Computed values

cubic TiRuTe (F-43m) by PBEsol => atomic volume 19 Å³/atom
Zn5S4Se (R3m), at 12 GPa by PBEsol => unit-cell edge length a 3.670 Å, lattice constant c 45.22 Å, mass per unit volume 5.043 g cm⁻³, average nearest-neighbor distance ⟨dNN⟩ 2.240 Å, minimum distance from S to its nearest neighbors 2.221 Å, maximum first-shell bond length around sulfur 2.240 Å
cubic MgO (Fm-3m) by PET-OMat-S (machine-learned potential) => Hill-averaged shear modulus GH 116.5 GPa, Hill Young's modulus EH 278.6 GPa, Poisson's ratio (Hill) 0.196, longitudinal wave speed cL in a polycrystal 9.418 km/s, polycrystalline shear wave velocity 5.793 km/s, Debye temperature from elastic constants 894.2 K [expt.: shear modulus = 128 GPa (cubic, polycrystal, 293 K), Young's modulus = 320 GPa (cubic), Poisson's ratio = 0.184 (rock salt, 293 K, Hill average of single-crystal constants, resonance), longitudinal speed of sound = 9.7 km/s (periclase, 298 K, isotropic aggregate (VRH)), transverse speed of sound = 6.01 km/s (periclase), Debye temperature = 942 K (periclase, 298 K, from elastic constants, from room-temperature elastic data)]
orthorhombic LiAlTi2O6 (Pmm2), at 9 GPa by HSE06 => theoretical band gap 3.0 eV
orthorhombic Au4In3Sn (Pmm2), +3% equibiaxial strain in (010), other strain components zero by PBE (remark: doubtful: the k-mesh, or the interpolation on it, may be too coarse) => DOS near EF (about ±0.2 eV) 0.333 states/eV per atom
tetragonal ScTaO4 (P-4m2) by PBE (remark: doubtful) => conduction-band effective mass 0.69 m_e
L21 Ni2MnSb by WC => net magnetization 1.0 μB per atom [expt.: saturation moment per atom = 0.825 μB]
MoAl3 (P4/mmm), on the lattice of CoAl3 by PBEsol+SOC => DOS near EF (about ±0.2 eV) 0.527 states/eV per atom, avg. Fermi velocity vF 5.344 10⁵ m/s
tetragonal Na5NiSO2 (P4/mmm) by PBE => DOS near EF (about ±0.2 eV) 0.614 states/eV per atom, near-EF spin polarization -100 %, largest local magnetic moment (spin contribution) 0.786 μ_B
hexagonal FeGe (P6/mmm) by PBE => atomic volume 14 Å³/atom [expt.: FeGe (P213): volume = 12.89 Å³/atom (diffraction)]
cubic HfSiO4 (F-43m) by PBEsol (remark: doubtful: it includes the strain energy of another functional's geometry) => E_f -3.0 eV per atom [expt.: HfSiO4 (hafnon (zircon structure), I41/amd): formation enthalpy = -2050.6 kJ/mol, or -3.5422 eV/atom (298 K, drop solution calorimetry)]
orthorhombic YScAl2N4 (Pmm2), -4.5% uniaxial strain parallel to [100] by PET-OMAD-S (machine-learned potential) => atomic volume 10 Å³/atom
orthorhombic MnFe2Pd3 (Pmmm) by PBEsol => DOS near EF (about ±0.2 eV) 0.617 states/eV per atom, near-EF spin polarization -54.03 %, largest local magnetic moment (spin contribution) 3.571 μ_B
tetragonal PbTiO3, (110) biaxial strain, ε = -1.5% by PBEsol (remark: doubtful) => static dielectric constant 92 [expt.: unstrained PbTiO3 (P4mm): static permittivity = 200 (ceramic, approximate)]
monoclinic Ti4Ta3VC8 (C2/m), [001] axis strained by +2.4%, remaining dimensions unchanged by r2SCAN => average nearest-neighbor distance ⟨dNN⟩ 2.178 Å, minimum distance from Ta to its nearest neighbors 2.203 Å, maximum first-shell bond length around tantalum 2.227 Å
AlN (F-43m), +1% uniaxial strain along [001] by PBE => theoretical band gap 3.3 eV [expt.: unstrained AlN (zincblende, F-43m): band gap = 5.34 eV]
PbSiCSn (Pmm2) by PET-OMAD-S (machine-learned potential) => atomic volume 22 Å³/atom
orthorhombic FeSe2 by HSEsol => theoretical minimum direct band gap 2.050 eV
TiSi2O6 (C222), C222 order with 33% unlike pairs by SevenNet-l3i5 (machine-learned potential) => E_rel (reference: C222 ordering, 67% unlike pairs) 12.45 meV/atom
tetragonal InTaO4 (P-4m2), using the TiTaO4 cell parameters by PBE => theoretical band gap 2.6 eV
tetragonal SrSnSi2 (P4/mmm), at 0.5 GPa by r2SCAN => unit-cell edge length a 4.639 Å, lattice constant c 4.240 Å, mass per unit volume 4.777 g cm⁻³, average nearest-neighbor distance ⟨dNN⟩ 3.143 Å, average Si-site bond length (12 nearest neighbors) 3.188 Å
hexagonal WO2 (P63/mmc) by rev-vdW-DF2 => atomic volume 11 Å³/atom [expt.: WO2 (P21/c): volume = 11.09 Å³/atom (diffraction)]
tetragonal ordered Sn0.75Si0.25 (P-4m2), +1.6% uniaxial strain parallel to [110] by PBEsol+D3(BJ) => energy difference ΔE with respect to the unstrained lattice 1.218 meV/atom, stress along the uniaxial loading direction (positive for tension) 0.855 GPa
orthorhombic Mg2AsO5 (Pnnm), -1% uniaxial strain parallel to [010] by PBEsol => atomic volume 13 Å³/atom